Computed values

GGA-PBEsol gives FeSn2 (P4/mmm) a net spin moment of 0.4 Bohr magnetons per atom.
TASK predicts that Se2Te2VW (P-6m2) has a net spin moment of 0.2 Bohr magnetons per atom.
GGA-PBEsol gives τ-MnAl (P4/mmm) (-0.8% biaxial strain in the (110) plane) a net spin moment of 1.1 Bohr magnetons per atom.
AM05 gives MnPdPt2O6 (Cmmm) (remark: not the ground state) a net spin moment of 0.5 Bohr magnetons per atom.
DFT-LDA gives S3SeVW (P3m1) (biaxial ε_∥ = +1.5%, (0001) plane) a net spin moment of 0.1 Bohr magnetons per atom.
HSE predicts that CoInNiSc (F-43m) has a net spin moment of 0.3 Bohr magnetons per atom.
SCAN+rVV10 predicts that MgVO3 (Cmcm) (-2% uniaxial strain along [001]) has a net spin moment of 0.2 Bohr magnetons per atom.
r²SCAN+SOC gives InMnPd2 (Fm-3m) (biaxial ε_∥ = -0.75%, (001) plane) a net spin moment of 1.1 Bohr magnetons per atom.
PBEsol+U predicts that EuGe6Pt2Sr (Amm2) has a net spin moment of 0.7 Bohr magnetons per atom.
LDA (VWN) gives Fe2Ga3 (P-3m1) a net spin moment of 0.7 Bohr magnetons per atom.
optB86b-vdW gives CoMnNiPt (Pmmm) (biaxial ε_∥ = +0.75%, (001) plane) a net spin moment of 1.1 Bohr magnetons per atom.
GGA-PBEsol predicts that CrFe2Si (I4/mmm) has a net spin moment of 0.5 Bohr magnetons per atom. As measured, CrFe2Si (Fm-3m) has a saturation moment per atom of 0.525 μB (polycrystal, 5 K, SQUID magnetometry).